{"formula": "wurtzite indium antimonide", "sg": "P63mc, no. 186", "xc": "revPBE+D3(BJ)", "remark": "doubtful", "C44 [GPa]": 14.89, "Poisson's ratio (Voigt–Reuss–Hill average)": 0.323, "estimated Vickers hardness (empirical correlation) [GPa]": 2.642, "polycrystalline longitudinal sound velocity [km/s]": 3.441, "polycrystalline shear wave velocity [km/s]": 1.758, "ΘD (elastic) [K]": 179.8, "experiment": "InSb (F-43m): Knoop hardness = 2.2 GPa, longitudinal speed of sound = 3.66 km/s (298 K), transverse speed of sound = 1.91 km/s (293 K), Debye temperature = 207 K; InSb (sphalerite, F-43m): Poisson's ratio = 0.27"}